Calculated properties

Compound  Symmetry  Case  Theory  Remark  Mean atomic volume [Å³/atom]  experimental value
Sn₂Se  P6₃/mmc  -  AM05  -  26  -
Hf₃Zr₂N₄  C2/m  at 7.5 GPa  PBEsol  -  12  -
Ti₄Mo  I4/m  -  r2SCAN  -  17  -
L12 Fe₃Ga  -  -1.5% uniaxial strain parallel to [111]  MACE-MPA-0 (machine-learned potential)  -  12  unstrained Fe3Ga (Pm-3m): volume = 12.67 Å³/atom (diffraction)
CdMg₂ZnS₄  P3m1  P3m1 ordering, 30% unlike pairs  r2SCAN  -  23  -
Mg₃Nb₂Se₈  C2/m  -  HSE06  -  26  -
Hf2Co  I4/mcm  -  SevenNet-0 (machine-learned potential)  -  18  -
Ti₂Ag₅  I4/mmm  -  EAM (force field)  -  17  -
Fe₇Pt₂Co₅  P4/mmm  at 12 GPa  SevenNet-0 (machine-learned potential)  doubtful: it relaxed to a cell whose proportions differ from the given one's by over 8%  11  -
Co₂Ni₂GeSi  P4mm  -  HSE06  doubtful  12  -
CdMgSTe  I4̄m2  -  AM05  -  23  -
Hf₄Fe₄Ir₂Rh₂AlIn₃  Fmm2  -  HSE06  -  16  -
Bi2O3  P-421c  -  r2SCAN  -  17  volume = 16.88 Å³/atom (diffraction)
Ta₂MnIn  P4/mmm  -  AM05  -  17  -
La12PdAuIn4  P-62m  -0.75% biaxial strain in the (0001) plane  PBEsol  -  30  -
Xe (xenon)  Im3̄m  -  PET-OMat-S+D3(BJ) (machine-learned potential)  -  64  -
Ag₃Sn  P6₃/mmc  -  r2SCAN-L  -  19  Ag3Sn (Pmmn): volume = 18.49 Å³/atom (diffraction)
Mg₂Hg₂S₃Te  Pmmm  -  TM  -  21  -
KSbI4  C2/m  +0.75% biaxial strain in the (100) plane  HSE06+D3  -  45  -
Fe₂Co₅Ni₅  C2/m  (010) biaxial strain, ε = -1%  EAM (force field)  -  11  -
Y₂ScGaN₄  Cmmm  -  PBEsol  -  13  -
Zr₅C₄O  Immm  -  PBEsol  -  13  -
Pb3MgSe4  R-3m  -  GFN1-xTB (tight binding)  -  24  -
CaZn  Pm-3m  -  PET-OMAD-S (machine-learned potential)  -  24  -